Compound  Symmetry  Case  measured  Theory  Remark  Result
antifluorite diberyllium boride(111) surface  -  10.6 Å thin film  -  RPBE  -  calculated band gap 0.00 eV
Nb2CN  Pmm2  neutral C-on-N antisite, 32-atom cell  -  GGA-PBEsol  -  density of states within about 0.4 eV of the Fermi level 0.541 states/eV per atom
CuAu-type In$_{0.5}$Ga$_{0.5}$P  -  Cd replacing Ga, 1 in every 8 substituted  undoped In0.5Ga0.5P (alloy, F-43m): band gap 1.9 eV (295 K)  r²SCAN+D3(BJ)  -  calculated widest gap near the Fermi level 1.444 eV; calculated gap between filled and empty levels 0.000 eV
ordered Hf$_{0.5}$Ti$_{0.5}$O$_{2}$  Pmc2$_{1}$  neutral Hf vacancy, 24-atom supercell  Hf0.5Ti0.5O2 (orthorhombic, Pbcn): optical gap 3.42 eV (film, annealed, indirect allowed transition, XPS Hf:Ti 0.38:0.62, optical absorption)  HSE06 hybrid DFT  -  calculated widest gap near the Fermi level 2.529 eV; calculated gap between filled and empty levels 1.303 eV; net spin moment of the cell 2 μB; largest spin moment on one atom 0.938 μB
ZrCuSiAs(100) surface  P4/nmm  3.6 Å thin film  -  optB88-vdW  doubtful: it includes the strain energy of another functional's geometry  surface energy 1.64 J/m2
brookite (titanium dioxide)  -  (010)-oriented surface, 13.9 Å thin film  TiO2 (phase not stated): ionisation energy 7.3 eV  DFT-LDA  -  ionization energy 8.05 eV
ordered Ta$_{0.5}$Nb$_{0.5}$B(010) surface  Amm2  6.5 Å thin film  -  GGA-PBEsol  -  mean distance to the nearest neighbour 2.063 Å; distance between the film's outermost nuclei 4.803 Å; shortest distance between two atoms 1.779 Å
Fe$_{3}$Co$_{2}$Ni(100) surface  Cmmm  3.8 Å thin film  -  GGA-PBE  -  net magnetic moment 2.16 μB/atom
ordered MoS$_{1.5}$Se$_{0.5}$  P$\bar{6}$m2  Cl replacing Se, 1 in every 6 substituted  -  rev-vdW-DF2  doubtful  lattice constant c 24.97 Å
Cu2GaAlO4  Pnnm  -  -  GGA-PBE  doubtful  hole mass (harmonic mean over directions) 4.224 m_e
beta-potassium bismuth sulfide(11$\bar{2}$0) surface  -  6.2 Å thin film  bulk KBiS2 (alloy, Fm-3m): band gap 1.23 eV (diffuse reflectance)  HSE06@PBE  -  calculated smallest direct gap 1.367 eV
WMo$_{2}$  I4/mmm  -  -  r2SCAN meta-GGA  -  calculated band gap 0.00 eV
Sc$_{4}$YN$_{5}$  C2/m  neutral Sc vacancy (site 2 of 2), 50-atom supercell  -  r²SCAN+D3(BJ)  -  largest spin moment on one atom 0.418 μB
germanium nitride  I$\bar{4}$3d  neutral Ge vacancy, 28-site supercell, μ_N at the N-rich limit  -  SevenNet-l3i5+D3(BJ) (machine-learned potential)  -  formation energy 8.31 eV
CoNbO$_{4}$(100) surface  C2/m  11.5 Å thin film  -  GGA-PBEsol  -  ionization energy 6.83 eV
Nb$_{2}$V$_{2}$CN$_{3}$(100) surface  Imm2  7.2 Å thin film  -  GGA-PBEsol  -  work function 4.11 eV
TaNbO$_{5}$  Pm  -  -  GGA-PBEsol  -  lattice constant a 3.839 Å; lattice constant b 3.851 Å; lattice constant c 6.775 Å
MnPdGe  P$\bar{6}$2m  -  net moment 1.17 μB/atom (at 6 K)  WC  -  net magnetic moment 1.09 μB/atom
Sc$_{4}$Y$_{3}$N$_{7}$  C2/m  Zr replacing Sc (site 1 of 2), 1 in every 12 substituted  -  DFT-LDA  -  calculated gap between filled and empty levels 0.000 eV
BiSbTe$_{3}$  P2/m  -  -  PET-OMat-S+D3(BJ) (machine-learned potential)  -  formation energy -0.18 eV/atom
Ba$_{4}$Ti$_{2}$PtO$_{10}$  Cmce  -  a = 5.77, b = 13.33, c = 13.09 Å (on the paper's own axes)  GGA-PBE  -  lattice constant a 5.824 Å; lattice constant b 13.47 Å; lattice constant c 13.28 Å
CoCuAl2  Cmmm  -  -  r2SCAN meta-GGA  doubtful  density of states within about 0.4 eV of the Fermi level 0.590 states/eV per atom
LiRuGa2  Fm-3m  (110) surface, 10.7 Å film  -  GGA-PBE  -  mean distance to the nearest neighbour 2.578 Å; distance between the film's outermost nuclei 9.006 Å; shortest distance between two atoms 2.511 Å
Hf$_{2}$V$_{2}$CN$_{3}$(010) surface  C2/m  7.7 Å thin film  -  DFT-LDA  doubtful: it includes the strain energy of another functional's geometry  surface energy 3.23 J/m2